First-principles data

Compound	Symmetry	Functional	Result	expt.
Ba3(PO4)2	R-3m, rhombohedral	HSE06	theoretical least direct gap 7.03 eV	-
wurtzite Ge0.5Si0.5	P6_3mc, hexagonal	HSE06	theoretical least direct gap 1.06 eV; theoretical band gap with spin-orbit coupling 0.90 eV; density 3.91 g/cm³; energy above competing phases 32 meV/atom	Ge0.5Si0.5 (alloy, amorphous): optical gap 1.43 eV (film, hydrogenated a-Si,Ge:H, about 50 at.% Ge, magnetron sputtered, Tauc plot)
CsY2AuO4	P-3m1, trigonal	HSE06	theoretical least direct gap 3.06 eV; theoretical band gap with spin-orbit coupling 2.82 eV	-
KSbP2S6	P2_1, monoclinic	HSE06	theoretical least direct gap 3.17 eV; theoretical band gap with spin-orbit coupling 3.09 eV	optical gap 2.9 eV (give or take 0.1, at room temperature, by diffuse reflectance, on a powder), band gap 2.9 eV (powder, 295 K, UV-vis diffuse reflectance)
HgCd2TeSe2	Cmc2_1, orthorhombic	r2SCAN+rVV10	theoretical least direct gap 0.54 eV	-
Mn2Mo3O8	P6_3mc, hexagonal	HSE06	theoretical least direct gap 2.68 eV; density 5.89 g/cm³	density 5.85 g/cm³ (X-ray lattice constants)
La2Y5Hf6N15	Cm	r2SCAN	theoretical least direct gap 1.06 eV	-
Th3HfO8	Pm-3m, cubic	HSE06	theoretical least direct gap 5.07 eV; theoretical band gap with spin-orbit coupling 4.64 eV	-
Ga4SnSb2Te	I-42m	HSEsol	theoretical least direct gap 0.81 eV; density 5.59 g/cm³; energy above competing phases 19 meV/atom	-
ordered Ba0.5Sr0.5PtO3	Pmmn, orthorhombic	HSE06	theoretical least direct gap 2.64 eV	-
CsThAgPo3	P21/m	HSE06	theoretical least direct gap 1.22 eV; theoretical band gap with spin-orbit coupling 0.72 eV	-
Ba2AlTaO6	P-3m1	HSE06	theoretical least direct gap 4.94 eV; theoretical band gap with spin-orbit coupling 4.92 eV	-
CaIr2P2	P3_221, trigonal	HSE06	theoretical least direct gap 0.73 eV; theoretical band gap with spin-orbit coupling 0.57 eV	-
Mg3CH3Br5	P31m, trigonal	HSE06	theoretical least direct gap 5.63 eV; theoretical band gap with spin-orbit coupling 5.54 eV	-
MgZnTe2	Pna21	HSE06	theoretical least direct gap 2.77 eV; theoretical band gap with spin-orbit coupling 2.48 eV	-
CsCuBeTe2	Pbcm, orthorhombic	HSE06	theoretical least direct gap 2.38 eV; theoretical band gap with spin-orbit coupling 2.20 eV	-
MgTi3V2Si2O16	P-4, tetragonal	HSE06	theoretical least direct gap 4.50 eV	-
Tl4Hf5O12	P-3	r2SCAN+rVV10	theoretical least direct gap 3.46 eV	-
Ga4Ge3O12	P2/m, monoclinic	HSE06	theoretical least direct gap 3.95 eV; theoretical band gap with spin-orbit coupling 3.95 eV; density 5.86 g/cm³; energy above competing phases 12 meV/atom	-
AsP3	Pm, monoclinic	HSE06	theoretical least direct gap 0.37 eV; theoretical band gap with spin-orbit coupling 0.15 eV	-
LaWN3	C2/c, monoclinic	LDA	theoretical least direct gap 2.36 eV; theoretical band gap with spin-orbit coupling 2.29 eV	LaWN3 (R3c): smallest direct gap 2.2 eV (powder), band gap 1.2 eV (powder)
Li2SrBr4	Cmc2_1, orthorhombic	HSE06	theoretical least direct gap 5.70 eV	-
CaMg3CdTe5	P2_1, monoclinic	HSE06	theoretical least direct gap 3.06 eV; theoretical band gap with spin-orbit coupling 2.81 eV	-
CdIn2GeN4	I-42m, tetragonal	HSE06	theoretical least direct gap 1.16 eV; theoretical band gap with spin-orbit coupling 1.16 eV	-